Calculated properties

* BeSi₄O₉ in C2: r²SCAN average volume per atom 11.8 Å³ per atom
* BaLa₁₁ in P3̄m1: r2SCAN+rVV10 average volume per atom 38.3 Å³ per atom
* Sr8Ti7O20(O2)2 in Aea2: r2SCAN+U average volume per atom 12.2 Å³ per atom
* HgTi₄Se₈I in R3m: r2SCAN+rVV10 average volume per atom 33.9 Å³ per atom
* antiperovskite Ba3SnO in Pm-3m: r2SCAN+rVV10 average volume per atom 32.1 Å³ per atom [expt.: volume 32.34 Å³/atom (diffraction)]
* Ti₂FeCo₃Sn₂ in Pn3̄m: r²SCAN average volume per atom 13.9 Å³ per atom
* Sn₇O₈ in P2₁/c: r²SCAN average volume per atom 17.9 Å³ per atom
* Zn2GeO4 in R-3: r²SCAN average volume per atom 13.3 Å³ per atom [expt.: volume 13.41 Å³/atom (diffraction)]
* CaF2-type platinum dialuminide: r²SCAN average volume per atom 17.1 Å³ per atom [expt.: volume 17.20 Å³/atom (diffraction)]
* Na₂IrN in Immm: r²SCAN average volume per atom 17.7 Å³ per atom
* NaHf8Cu4Si8As4Te2Se2Cl in I4/mmm: r2SCAN+rVV10 average volume per atom 18.2 Å³ per atom
* BiTh2O2 in I4/mmm: r²SCAN average volume per atom 21.2 Å³ per atom
* Ti₄GaC₂ in R3̄m: r²SCAN average volume per atom 14.8 Å³ per atom
* zinc titanium nitride in P4̄m2: r²SCAN average volume per atom 11.9 Å³ per atom
* WIr₈Hg in I4/mmm: r²SCAN average volume per atom 15.0 Å³ per atom
* Nb₂PSe₂ in P2₁/m: r²SCAN average volume per atom 19.9 Å³ per atom